1. Zr₄N₅ [No. 87], +0.8% biaxial strain in the (001) plane: PBEsol volume 12.9 Å³/atom
2. CAtN [R3m]: HISS+SOC (remark: doubtful) mean electron effective mass 0.97 m_e
3. Cr₄ZrSe₈ [No. 164], +0.75% biaxial strain in the (0001) plane: PBEsol net magnetic moment 0.83 μB/atom
4. V2Cu [Fmmm]: MACE-MPA-0 (machine-learned potential) shear modulus (Hill average) 62.83 GPa, Young's modulus (Hill average) 165.1 GPa, Poisson's ratio (Hill average) 0.314, longitudinal speed of sound in a polycrystal 5.696 km/s, transverse speed of sound in a polycrystal 2.966 km/s, elastic Debye temperature 422.2 K
5. MnNi₈Pt₂Pd [No. 38]: MACE-MPA-0 (machine-learned potential) volume 12.4 Å³/atom
6. Cu₂HfSSe₂ [No. 12], -1.2% uniaxial strain along [010]: PBEsol energy relative to the unstrained cell 0.944 meV/atom, uniaxial stress, positive in tension -1.171 GPa
7. B2 TaRu, at 4.5 GPa: r2SCAN volume 15.5 Å³/atom; vs expt.: TaRu (Pm-3m) at ambient pressure: volume 16.19 Å³/atom (diffraction)
8. MnRh₂Cu₆ [No. 12]: SevenNet-0 (machine-learned potential) lowest optical phonon at the zone centre (negative if imaginary) 103.8 cm⁻¹
9. Co₅Ti₆ [No. 71]: HSE06 density of states within about 0.4 eV of the Fermi level 0.707 states/eV per atom
10. Au₂PdSn₄ [No. 166]: r2SCAN volume 23.0 Å³/atom
11. Hf₂ReRh [No. 123]: LDA formation energy -0.74 eV/atom
12. SbTe [No. 225]: AM05 volume 30.9 Å³/atom